First-principles data

InGaSb2 (P3m1) (+1% biaxial strain in the (0001) plane) was studied in CHGNet 0.3.0 (machine-learned potential), where its volume equals 33 Å³ per atom.
In the lab, Mo2Se3Te (alloy, P63/mmc) shows an optical gap of 1.42 eV (1 layer, photoluminescence peak). Within LDA, Mo2Se3Te (P3m1, No. 156) (ε_biax = +2.4% in the (0001) plane) (remark: doubtful: the gap is so narrow that the bands may be crossed or inverted) is found to have a calculated band gap of 0.1 eV.
2H-WTe2 (P63/mmc, No. 194) was studied in r2SCAN+rVV10 (remark: doubtful), where its hole mass (harmonic mean over directions) equals 0.467 m_e.
Within MACE-MPA-0 (machine-learned potential), HfTiV2O8 (Cm) is found to have a volume of 13 Å³ per atom.
Experiment gives KYS2 (R-3m) at ambient pressure a volume of 25.54 Å³/atom (293 K, diffraction). KYS2 (R-3m) (at 3 GPa) was studied in CHGNet 0.3.0+D3(BJ) (machine-learned potential), where its volume equals 24 Å³ per atom.
TaGe (F-43m, No. 216) was studied in optB88-vdW, where its density of states within about 0.2 eV of the Fermi level equals 0.829 states/eV per atom and its mean Fermi velocity equals 3.778 10⁵ m/s.
PtRh (R-3m, No. 166) ([0001]–[11-20] shear strain: +2.25%) was studied in PBEsol, where its mean distance to the nearest neighbour equals 2.695 Å, its shortest distance from Rh to its first shell of neighbours equals 2.695 Å and its longest distance from Rh to its first shell of neighbours equals 2.745 Å.
ε-FeSi was studied in PBE+SOC, where its volume equals 11 Å³ per atom.
VZrTe8 (P422, No. 89) ([110] axis strained by +1%, remaining dimensions unchanged) was studied in PBEsol, where its density of states within about 0.2 eV of the Fermi level equals 0.388 states/eV per atom, its spin polarisation near the Fermi level equals 17.93 %, its largest spin moment on one atom equals 0.618 μB, its energy relative to the unstrained cell equals 0.739 meV/atom and its uniaxial stress, positive in tension equals 0.789 GPa.
Al3Zr4C6 (P63/mmc, No. 194) (uniaxial [11-20] strain of +2%) was studied in r2SCAN, where its volume equals 12 Å³ per atom.
NbSiC2 (P-4m2, No. 115) was studied in PBE, where its density of states within about 0.2 eV of the Fermi level equals 0.657 states/eV per atom, its mean Fermi velocity equals 3.355 10⁵ m/s, its Drude plasma energy (mean over directions) equals 4.485 eV, its Drude plasma energy (in the basal plane) equals 4.828 eV, its Drude plasma energy (along c) equals 3.706 eV and its resistivity times mean free path, ρλ (mean over directions) equals 10.37 10⁻¹⁶ Ω m².
RbBr2Cl (P4/mmm, No. 123) was studied in RPBE (remark: doubtful: it includes the strain energy of another functional's geometry), where its formation energy equals -1.0 eV per atom.
w-BN (P63mc) (+1.5% biaxial strain in the (0001) plane) was studied in LDA, where its electron effective mass equals 0.42 electron masses.
Within PBEsol, Zn3CdS4 (P3m1, No. 156) is found to have a lattice constant a of 3.858 Å, a lattice constant c of 25.49 Å, a density of 4.415 g/cm³, a mean distance to the nearest neighbour of 2.339 Å, a shortest distance from S to its first shell of neighbours of 2.308 Å and a longest distance from S to its first shell of neighbours of 2.508 Å.
HfSSe (R3m) (on the lattice of MoSSe) was studied in PW91, where its density of states within about 0.2 eV of the Fermi level equals 0.614 states/eV per atom and its mean Fermi velocity equals 3.053 10⁵ m/s.
Ni3CoSi8 (Pm-3m, No. 221) (ε_biax = +1% in the (001) plane) was studied in PBE, where its density equals 4.784 g/cm³, its mean distance to the nearest neighbour equals 2.336 Å, its shortest distance from Si to its first shell of neighbours equals 2.330 Å, its longest distance from Si to its first shell of neighbours equals 2.357 Å and its strain normal to the (001) plane equals -1.055 %.
TiZrPb2O6 (P4/mmm, No. 123) was studied in PBEsol, where its calculated band gap equals 1.7 eV.
Within PBEsol, CoAgCu4 (Pm) is found to have a density of states within about 0.2 eV of the Fermi level of 0.590 states/eV per atom, a spin polarisation near the Fermi level of -50.40 % and a largest spin moment on one atom of 1.389 μB.
NbH (I4/mmm) (+1.5% biaxial strain in the (001) plane) was studied in rSCAN, where its density of states within about 0.2 eV of the Fermi level equals 0.360 states/eV per atom and its mean Fermi velocity equals 6.189 10⁵ m/s.
Within HSE06@PBE, Mo4S3Se5 (Pm, No. 6) (uniaxial [100] strain of +0.5%) is found to have a calculated band gap of 1.2 eV.
As measured, unstrained AlLaO3 (perovskite, R-3c) has a band gap of 5.6 eV. cubic AlLaO3 (Pm-3m, No. 221) (uniaxial [111] strain of -1.5%) was studied in PBEsol, where its calculated smallest direct gap equals 3.422 eV.
Within LDA, CuNi (Pm-3m, No. 221) is found to have a magnetic moment of 0.1 μB per atom.
Experiment gives unstrained MnPt (P4/mmm) a band gap of 0 eV (metallic, no gap). MnPt (P4/mmm, No. 123) (uniaxial [001] strain of +3%) was studied in PBE, where its calculated band gap equals 0.0 eV.
Experimentally, unstrained BaS (Fm-3m) has a static permittivity of 11.3. Within PBEsol, B1 BaS (biaxially strained by +1.5% in the (001) plane, cell otherwise fixed) is found to have a static dielectric constant of 16.